DFT results

## Cd3HgSSe3 (Pm)
HSE06 hybrid DFT results
calculated band gap: 1.19 eV

## nickel titanium oxide (Pnma)
rigid-ion Morse (force field) results
volume: 10.0 Å³/atom
observed: NiTiO3 (R-3): volume 10.08 Å³/atom (diffraction)

## In₆O₁₂W (R3̄)
r2SCAN meta-GGA results
calculated smallest direct gap: 2.725 eV

## BiSSc₄SeTe (P2/m)
r2SCAN meta-GGA results
density: 5.808 g/cm³
mean distance to the nearest neighbour: 2.718 Å
lattice constant a: 6.866 Å
lattice constant b: 3.944 Å
lattice constant c: 7.004 Å
β of the conventional cell: 109.0 °

## BaBrLuTe₂ (P4/mmm)
DFT-LDA results
elastic constant C13: 14.90 GPa
elastic constant C33: 109.4 GPa
elastic constant C44: 13.28 GPa
Poisson's ratio (Hill average): 0.287
longitudinal speed of sound in a polycrystal: 3.453 km/s
transverse speed of sound in a polycrystal: 1.888 km/s

## CaHfK₂Se₄ (P2/m)
HSEsol results
calculated smallest direct gap: 1.665 eV

## Br₂GeLa₂ (P3̄m1), on the lattice of La2SiBr2
HSE12s results
calculated smallest direct gap: 0.676 eV

## CsN₄RbV₂ (F4̄3m)
LAK results
remark: doubtful: it includes the strain energy of another functional's geometry
energy of formation: -0.97 eV/atom

## InKS₂ (Pna2₁), +2% biaxial strain in the (100) plane
GGA-PBEsol results
volume: 28.6 Å³/atom
observed: unstrained InKS2 (C2/c): volume 27.91 Å³/atom (diffraction)

## CrRh₁₀W (Cm)
PET-OMat-S (machine-learned potential) results
volume: 14.0 Å³/atom

## dizirconium silicide (I4/mcm), +0.75% uniaxial strain along [001]
r2SCAN meta-GGA results
calculated band gap: 0.00 eV
observed: unstrained Zr2Si (tetragonal, I4/mcm): band gap 0 eV (metallic, no gap)

## corundum-type vanadium trioxide (R3̄c), +1% biaxial strain in the (11-20) plane, other dimensions held
DFT-LDA results
net moment: 0.45 μB/atom

## SeZr (P6̄2m)
r2SCAN meta-GGA results
elastic constant C33: 191.1 GPa
elastic constant C44: 62.82 GPa
Poisson's ratio (Hill average): 0.320
longitudinal speed of sound in a polycrystal: 5.073 km/s
transverse speed of sound in a polycrystal: 2.608 km/s
elastic Debye temperature: 307.1 K

## GaRu₂U₂ (P4/mbm)
DFT-LDA results
volume: 17.8 Å³/atom

## Al₅Co₄Mo (P4/mmm), -1% biaxial strain in the (100) plane
r2SCAN meta-GGA results
lattice constant c: 14.95 Å
density: 6.525 g/cm³
mean distance to the nearest neighbour: 2.459 Å
shortest distance from Mo to its first shell of neighbours: 2.749 Å
longest distance from Mo to its first shell of neighbours: 2.847 Å
strain normal to the (100) plane: 1.037 %

## TlSe-type InGaTe2 (I4/mcm), +3% uniaxial strain along [100]
MACE-MPA-0 (machine-learned potential) results
volume: 31.8 Å³/atom

## NiAg8In5 (Amm2), -0.5% biaxial strain in the (001) plane
r2SCAN meta-GGA results
calculated band gap: 0.00 eV

## Co₄Fe₃Ga₂ (P3̄m1)
SevenNet-l3i5 (machine-learned potential) results
volume: 11.7 Å³/atom

## Co₂CuNi₂PtSi₆ (Pm)
MACE-MPA-0 (machine-learned potential) results
volume: 13.5 Å³/atom

## AuCsS₂ (Cmcm)
DFT-LDA results
mean electron mass: 0.68 m_e

## TaTi₂W₆ (C2/m)
r2SCAN-L results
remark: doubtful: it includes the strain energy of another functional's geometry
energy of formation: -0.06 eV/atom

## YFeCd5 (P4/mmm), +0.8% biaxial strain in the (110) plane
GGA-PBEsol results
remark: not the ground state
net moment: 0.00 μB/atom

## cadmium tin diarsenide (Ama2)
r2SCAN meta-GGA results
lattice constant a: 8.689 Å
lattice constant b: 8.667 Å
lattice constant c: 12.13 Å
density: 5.541 g/cm³
mean distance to the nearest neighbour: 2.608 Å
shortest distance from Sn to its first shell of neighbours: 2.543 Å
observed: CdSnAs2 (chalcopyrite, I-42d): density 5.72 g/cm³

## Co4PdCu (P-6)
r2SCAN meta-GGA results
density of states within about 0.2 eV of the Fermi level: 0.726 states/eV per atom
spin polarisation near the Fermi level: -62.21 %
shear modulus (Hill average): 54.86 GPa
Young's modulus (Hill average): 150.7 GPa
elastic constant C11: 266.3 GPa
elastic constant C12: 205.6 GPa

## AuFe₂Pd₆ (Fmmm), no spin
DFT-LDA results
remark: doubtful: it includes the strain energy of another functional's geometry
energy relative to the ferromagnetic start: 789.4 meV per Fe atom

## Mg3La2O6 (R3m)
SevenNet-l3i5 (machine-learned potential) results
remark: doubtful: the cell is unstable against strain in DFT
bulk modulus: 95 GPa

## C6H3Cl3 (C2/c)
r2SCAN+D3(BJ)+SOC results
mean electron mass: 3.59 m_e

## BiScTe (P4/nmm)
HSE06 hybrid DFT results
volume: 27.0 Å³/atom

## CsF₆SnTl (P312)
r2SCAN meta-GGA results
remark: doubtful
hole mass (harmonic mean over directions): 5.300 m_e

## elemental nitrogen (R3̄c), at 0.5 GPa
HSE06+D3 results
remark: doubtful: the pseudopotential, basis or grid may have caused an error
calculated band gap: 9.32 eV
observed: N2 (Pa-3): optical gap 8.5 eV (film, 6 K, VUV absorption)

## Ni2MnSb (Pm-3m)
GGA-PBEsol results
lattice constant a: 6.046 Å
density: 8.839 g/cm³
mean distance to the nearest neighbour: 2.523 Å
shortest distance from Ni to its first shell of neighbours: 2.424 Å
longest distance from Ni to its first shell of neighbours: 2.812 Å

## MoVSeTe3 (P3m1)
rVV10 results
volume: 25.1 Å³/atom